First-principles data

According to r2SCAN+rVV10, C18H16ClN2OP (P-1, No. 2) has an average electron effective mass of 12.00 m0.

At the r2SCAN meta-GGA level, cubic Laves phase PrNi2 shows a cell volume per atom of 16 A^3/atom. In experiments on it, the volume is 16.10 Å³/atom (diffraction).